As measured, Pd2Sn (Pnma) has a = 5.65, b = 4.31, c = 8.12 Å (on the paper's own axes). We ran PBEsol on Pd2Sn (#62) and found that its lattice constant a is 5.637 Å, its lattice constant b is 4.315 Å and its lattice constant c is 8.108 Å.
We ran PBEsol on Hf replacing Ti in TiPo (#194) (5.56% Hf) (remark: doubtful: the cells may differ in a second way, such as a distortion that only some of them made, so their differences needn't come from the stated change) and found that its lattice constant a is 3.735 Å, its lattice constant c is 7.531 Å, its mean distance from the doped site to its 6 nearest neighbours is 2.994 Å and its change in volume per atom is 0.860 %.
We ran r²SCAN on SrPtAs (#187) and found that its lattice constant a is 4.273 Å, its lattice constant c is 4.483 Å, its density is 8.378 g/cm³, its mean distance to the nearest neighbour is 2.756 Å and its shortest distance between two atoms is 2.467 Å.
We ran HSE06 on Sr2Zr3O8 (#12) and found that its lattice constant a is 11.85 Å, its lattice constant b is 6.561 Å, its lattice constant c is 5.481 Å, its density is 4.809 g/cm³, its mean distance to the nearest neighbour is 2.133 Å and its β of the conventional cell is 110.8 °.
When Pt substituting for Au (12-fold site) in Au5SiSb (P4/mmm) (1 in 20) is calculated with r²SCAN, the lattice constant a is 4.261 Å, the lattice constant c is 7.206 Å, the mean distance from the doped site to its 12 nearest neighbours is 2.989 Å and the change in volume per atom is -0.552 %.
We ran r²SCAN on Mg2SnGeN4 (#31) and found that its lattice constant a is 6.532 Å, its lattice constant b is 5.856 Å and its lattice constant c is 5.329 Å.
When I replacing Se in MgHg3Se4 (#215) (1 in 16) is calculated with r²SCAN, the lattice constant a is 6.188 Å, the mean distance from the doped site to its 4 nearest neighbours is 3.100 Å and the change in volume per atom is 3.005 %.
When LiMnAsO5 (#2) is calculated with r²SCAN, the lattice constant a is 5.138 Å, the lattice constant b is 5.369 Å and the lattice constant c is 6.852 Å.
We ran r²SCAN on TaSiC2 (#160) and found that its lattice constant a is 3.203 Å and its lattice constant c is 16.59 Å.
Experiment gives SbTe (P-3m1) a = 4.26, c = 23.9 Å (BiSe type). When SbTe (#164) is calculated with r2SCAN+D3(BJ), the lattice constant a is 4.299 Å and the lattice constant c is 24.11 Å.
When Hf3Rh2NiInAl2 (#8) is calculated with r²SCAN, the lattice constant a is 7.348 Å, the lattice constant b is 12.64 Å and the lattice constant c is 3.271 Å.
When Re replacing Nb in Ba3SrNb2O9 (#164) (16.7% Re) is calculated with r²SCAN (remark: doubtful: the cells may differ in a second way, such as a distortion that only some of them made, so their differences needn't come from the stated change), the lattice constant a is 5.960 Å, the lattice constant c is 7.549 Å, the mean distance from the doped site to its 3 nearest neighbours is 1.900 Å and the change in volume per atom is -1.197 %.